Computed values

Q: What does DFT (r2SCAN) give for orthorhombic Cd3Cu (Pmm2)?
A: The density of states within about 0.2 eV of the Fermi level is 0.234 states/eV per atom, the mean Fermi velocity is 13.30 10⁵ m/s, the Drude plasma energy (mean over directions) is 8.276 eV and the resistivity times mean free path, ρλ (mean over directions) is 10.46 10⁻¹⁶ Ω m².

Q: What does AM05 give for La2NiZn (Amm2) (+3% biaxial strain in the (001) plane, other dimensions held)?
A: The density of states within about 0.2 eV of the Fermi level is 1.056 states/eV per atom, the mean Fermi velocity is 2.293 10⁵ m/s, the energy relative to the unstrained cell is 13.42 meV/atom and the mean in-plane stress, positive in tension is 3.017 GPa.

Task: estimate the DFT (r2SCAN) result for tetragonal FeCo2Ga3 (P4/mmm) (remark: doubtful: it relaxed to a cell whose proportions differ from the given one's by over 8%).
Answer: density of states within about 0.2 eV of the Fermi level 0.453 states/eV per atom, spin polarisation near the Fermi level -44.85 % and largest spin moment on one atom 2.586 μB

Task: estimate the r2SCAN-L result for cubic Zr6PdSb (Pm-3).
Answer: density of states within about 0.2 eV of the Fermi level 0.863 states/eV per atom

Task: estimate the WC result for Sc3Zn2Al (P-3m1).
Answer: density of states within about 0.2 eV of the Fermi level 0.807 states/eV per atom

Task: estimate the DFT (r2SCAN) result for tetragonal PrRuSi (P4/nmm) (at the lattice parameters of PrCoSi) (remark: 4f moments left out).
Answer: density of states within about 0.2 eV of the Fermi level 0.739 states/eV per atom and largest spin moment on one atom 0.000 μB
Experimentally, unstrained PrRuSi (P4/nmm) has an ordered moment of 2.67 μB (for Pr, neutron diffraction).

Q: What does vdW-DF3-opt2 give for tetragonal WMoSn (I4/mmm) ((001) plane strained biaxially by +1%, remaining dimensions unchanged)?
A: The density of states within about 0.2 eV of the Fermi level is 0.364 states/eV per atom.

Q: What does DFT-PBEsol give for Zr5TiSn2 (I4/mmm)?
A: The density of states within about 0.2 eV of the Fermi level is 1.220 states/eV per atom.

Task: estimate the HSE03 result for hexagonal MgGa (P-6m2).
Answer: density of states within about 0.2 eV of the Fermi level 0.342 states/eV per atom and mean Fermi velocity 12.84 10⁵ m/s

Q: What does optB86b-vdW give for tetragonal VCrNi8 (P4/m)?
A: The density of states within about 0.2 eV of the Fermi level is 1.333 states/eV per atom.

Task: estimate the DFT (r2SCAN) result for cubic FeIr7 (Fm-3m) (at 20 gigapascals) (remark: not the ground state; doubtful).
Answer: density of states within about 0.2 eV of the Fermi level 0.684 states/eV per atom

Task: estimate the WC result for B2 PdAl.
Answer: density of states within about 0.2 eV of the Fermi level 0.312 states/eV per atom and mean Fermi velocity 10.08 10⁵ m/s

Q: What does DFT-PBEsol give for Ta5Zr (Cmmm) (on the lattice of Ta5Nb)?
A: The density of states within about 0.2 eV of the Fermi level is 1.469 states/eV per atom.

Q: What does DFT (LDA) give for monoclinic Mn2W (C2/m)?
A: The density of states within about 0.2 eV of the Fermi level is 1.263 states/eV per atom, the spin polarisation near the Fermi level is 43.67 % and the largest spin moment on one atom is 1.528 μB.

Task: estimate the DFT-PBEsol result for monoclinic AlGe (Cm).
Answer: density of states within about 0.2 eV of the Fermi level 0.225 states/eV per atom and mean Fermi velocity 9.809 10⁵ m/s

Task: estimate the DFT (r2SCAN) result for tetragonal AuCd (P4/mmm).
Answer: density of states within about 0.2 eV of the Fermi level 0.245 states/eV per atom, mean Fermi velocity 15.68 10⁵ m/s, Drude plasma energy (mean over directions) 9.144 eV, Drude plasma energy (in the basal plane) 9.143 eV, Drude plasma energy (along c) 9.144 eV and resistivity times mean free path, ρλ (mean over directions) 9.272 10⁻¹⁶ Ω m²

Task: estimate the hybrid DFT (HSE06) result for orthorhombic Ta4WMoRu2 (Amm2).
Answer: density of states within about 0.2 eV of the Fermi level 0.209 states/eV per atom

Q: What does DFT (r2SCAN) give for rhombohedral Yb2BiTe (R-3m) (remark: doubtful: it relaxed to a cell whose proportions differ from the given one's by over 8%)?
A: The density of states within about 0.2 eV of the Fermi level is 0.391 states/eV per atom and the mean Fermi velocity is 5.200 10⁵ m/s.

Task: estimate the hybrid DFT (HSE06) result for trigonal HfZrVN3 (P3m1) (remark: not the ground state; doubtful).
Answer: density of states within about 0.2 eV of the Fermi level 0.401 states/eV per atom

Task: estimate the rSCAN result for BaSi2 (P6/mmm) (-3% biaxial strain in the (11-20) plane, other dimensions held).
Answer: density of states within about 0.2 eV of the Fermi level 0.537 states/eV per atom and mean Fermi velocity 5.848 10⁵ m/s

Q: What does DFT-PBEsol give for tetragonal Zr2TaIr (P42/mmc) (at the lattice parameters of Ti2TaIr)?
A: The density of states within about 0.2 eV of the Fermi level is 0.749 states/eV per atom.

Task: estimate the TM result for Mo2RhNi (Pmmm).
Answer: density of states within about 0.2 eV of the Fermi level 0.800 states/eV per atom and mean Fermi velocity 3.452 10⁵ m/s

Q: What does hybrid DFT (HSE06) give for tetragonal W5Cr (P4/mmm)?
A: The density of states within about 0.2 eV of the Fermi level is 0.345 states/eV per atom, the shear modulus (Hill average) is 164.6 GPa, the Young's modulus (Hill average) is 421.9 GPa, the elastic constant C11 is 573.3 GPa, the elastic constant C12 is 188.5 GPa and the elastic constant C13 is 198.1 GPa.

Q: What does MS-B86bl give for orthorhombic SrPd2Pt2Ag (Imm2)?
A: The density of states within about 0.2 eV of the Fermi level is 0.587 states/eV per atom.

Q: What does MS-B86bl give for HfZrMoNi (P4mm)?
A: The density of states within about 0.2 eV of the Fermi level is 0.845 states/eV per atom and the mean Fermi velocity is 3.471 10⁵ m/s.

Q: What does HISS give for tetragonal Ti2NiSi (P4/mmm) (at the lattice parameters of V2NiSi)?
A: The density of states within about 0.2 eV of the Fermi level is 0.285 states/eV per atom, the spin polarisation near the Fermi level is 28.73 % and the largest spin moment on one atom is 0.847 μB.

Task: estimate the DFT (r2SCAN) result for trigonal Ti3NbAl2 (P-3m1).
Answer: density of states within about 0.2 eV of the Fermi level 0.957 states/eV per atom

Q: What does SCAN give for tetragonal Sb2Al3P5 (I-4m2) (at 3 gigapascals)?
A: The density of states within about 0.2 eV of the Fermi level is 0.145 states/eV per atom.

Task: estimate the DFT (r2SCAN) result for rhombohedral Ca2Rh3Zn (R-3m).
Answer: density of states within about 0.2 eV of the Fermi level 0.743 states/eV per atom

Q: What does optB86b-vdW give for V3TiC4 (Cmmm)?
A: The density of states within about 0.2 eV of the Fermi level is 0.524 states/eV per atom.

Q: What does BLYP give for tetragonal Zr4AgZn3 (P4/mmm)?
A: The density of states within about 0.2 eV of the Fermi level is 0.595 states/eV per atom.

Q: What does DFT (r2SCAN) give for tetragonal Ba2SbZnN (P4/mmm)?
A: The density of states within about 0.2 eV of the Fermi level is 0.515 states/eV per atom.